Simulation summary

compound; space group; case; measured; functional; remark; result
LiPr2S3H; Immm; -; -; PBEsol; -; "spin polarisation near the Fermi level 99.99 %; largest spin moment on one atom 1.918 μB"
Ni7Ag; Fm-3m; -; -; rev-vdW-DF2; -; "spin polarisation near the Fermi level -76.74 %; largest spin moment on one atom 0.612 μB"
HfScCu; P4/nmm; on the lattice of HfTiCu; -; PBEsol; -; spin polarisation near the Fermi level -17.43 %
Pt6AuMn; Fm-3m; -; -; HISS; not the ground state; "spin polarisation near the Fermi level -18.65 %; largest spin moment on one atom 4.523 μB"
CoPt8; I4/mmm; -; -; r2SCAN; -; "spin polarisation near the Fermi level -16.95 %; largest spin moment on one atom 2.344 μB"
β-titanium(III) bromide; -; at 3 GPa; -; optB86b-vdW; doubtful; spin polarisation near the Fermi level 42.67 %
Sc4HfTiIn6; I4/mmm; -; -; HSE06; -; "spin polarisation near the Fermi level 42.33 %; largest spin moment on one atom 1.304 μB"
Sc4TiNbIn6; I4/mmm; -; -; r2SCAN; -; "spin polarisation near the Fermi level 29.11 %; largest spin moment on one atom 0.499 μB"
CaCuF6; R-3; +1.6% biaxial strain in the (0001) plane, other dimensions held; -; r2SCAN+D3(BJ)-ATM; -; "spin polarisation near the Fermi level 100 %; largest spin moment on one atom 0.656 μB; energy relative to the unstrained cell 1.387 meV/atom; mean in-plane stress, positive in tension 0.850 GPa"
Ti3Rh2Ag; P4/mmm; -; -; vdW-DF2; -; "spin polarisation near the Fermi level 2.14 %; largest spin moment on one atom 0.449 μB"
VMg3Se4; P-43m; -; -; r2SCAN; -; "spin polarisation near the Fermi level 100 %; largest spin moment on one atom 2.446 μB"
HfMoNi2Ge4; P4mm; -; -; r2SCAN; -; "spin polarisation near the Fermi level -39.19 %; largest spin moment on one atom 0.380 μB"
dicobalt silicide (Co2Si); Fm-3m; -; -; optB86b-vdW; doubtful; "spin polarisation near the Fermi level -13.95 %; largest spin moment on one atom 0.158 μB"
FeSi; P6/mmm; -; -; r2SCAN; doubtful; spin polarisation near the Fermi level -37.96 %
W2Co3Cu; R-3m; -; -; r2SCAN; -; "spin polarisation near the Fermi level -32.94 %; largest spin moment on one atom 1.938 μB"
V4Te7Se; P3m1; -; -; r2SCAN+D3(BJ); -; "spin polarisation near the Fermi level 53.46 %; largest spin moment on one atom 1.585 μB"
MnAg2; P4/nmm; -; -; PBEsol; "not the ground state; doubtful"; spin polarisation near the Fermi level 28.23 %
ZrIrPtNi; Pmmm; -; -; rMS-RPBEl; -; "spin polarisation near the Fermi level -43.24 %; largest spin moment on one atom 0.456 μB"
Sc3CoIn2; P4/mmm; -2.4% biaxial strain in the (110) plane; -; PBEsol; -; "spin polarisation near the Fermi level -5.16 %; largest spin moment on one atom 0.825 μB; mean in-plane stress, positive in tension -4.455 GPa"
PrMn2Ge2; I4/mmm; -; ordered moment 2.8 μB (for Mn, 2 K, neutron diffraction); HSE06; -; "spin polarisation near the Fermi level -26.50 %; largest spin moment on one atom 3.731 μB"
Na2TiCrS4; P2/m; -; -; WC; -; "spin polarisation near the Fermi level 78.51 %; largest spin moment on one atom 3.199 μB"
Mn2CoSn; F-43m; +2% biaxial strain in the (111) plane, other dimensions held; -; WC; doubtful: the run may have ended in a false, metastable or unconverged electronic or spin state; "spin polarisation near the Fermi level -58.10 %; largest spin moment on one atom 3.337 μB"
L12 NiPt3; -; -; -; r2SCAN-L; doubtful; spin polarisation near the Fermi level -44.35 %
VFeSb; P63/mmc; -1.5% uniaxial strain along [1-100]; -; MS-PBEl; doubtful; "spin polarisation near the Fermi level 22.42 %; largest spin moment on one atom 1.075 μB"